Computed values

With PBE, we obtain for Co2PtAs2 (space group Ibam, No. 72) a largest local magnetic moment (spin contribution) of 0.000 μ_B.
Calculations on fcc Co with PBEsol yield a largest local magnetic moment (spin contribution) of 1.612 μ_B, a transverse wave speed cT in a polycrystalline solid of 3.473 km s⁻¹ and a Debye temperature from elastic wave velocities of 529.0 K. In experiments on it, the Debye temperature is 410 K (cubic). In experiments on Co (P63/mmc), the transverse speed of sound is 3000 m/s. In experiments on Co (cubic close-packed (fcc), nanocrystalline, Fm-3m), the ordered moment is 1.8 μB (film, 21.6 nm, for Co, 300 K, SQUID magnetometry).
With PBE, we obtain for FeCuC2O6 (space group R-3, No. 148) (-1.5% biaxial strain parallel to (0001)) a largest local magnetic moment (spin contribution) of 3.806 μ_B, an E_strained − E_unstrained of 3.739 meV atom⁻¹ and a mean in-plane stress σ∥ (positive = tensile) of -3.716 GPa.
Calculations on Ta2CoPb3O9 (space group Cmm2, No. 35) with PBE+U yield a largest local magnetic moment (spin contribution) of 2.680 μ_B.
Calculations on FeLi3B3O7 (space group P-1, No. 2) with PBE+U yield a largest local magnetic moment (spin contribution) of 3.740 μ_B.
Calculations on Na5MnO4 (space group Pmn21) (spins ferromagnetic) with PW91 yield a largest local magnetic moment (spin contribution) of 3.334 μ_B.
With r²SCAN, we obtain for WTi2ReS8 (space group P-6m2) a largest local magnetic moment (spin contribution) of 0.565 μ_B.
Calculations on VLi2OF3 (space group P4_1, No. 76) with r²SCAN yield a largest local magnetic moment (spin contribution) of 1.900 μ_B.
Calculations on FeK3F6 (space group Fm-3m, No. 225) with r²SCAN yield a largest local magnetic moment (spin contribution) of 4.290 μ_B.
Calculations on Pd2CeSi2 (space group I4/mmm, No. 139) with PBEsol yield a largest local magnetic moment (spin contribution) of 0.228 μ_B. In the lab, it shows an ordered moment of 0.62 μB (ThCr2Si2-type tetragonal, for Ce, neutron diffraction).
With r²SCAN, we obtain for Cr2Cs2P2O7 (space group Imm2, No. 44) a largest local magnetic moment (spin contribution) of 2.910 μ_B.
Calculations on Ti2VHfO8 (space group Cmm2, No. 35) (-1% biaxial strain parallel to (100)) with optB86b-vdW yield a largest local magnetic moment (spin contribution) of 0.878 μ_B.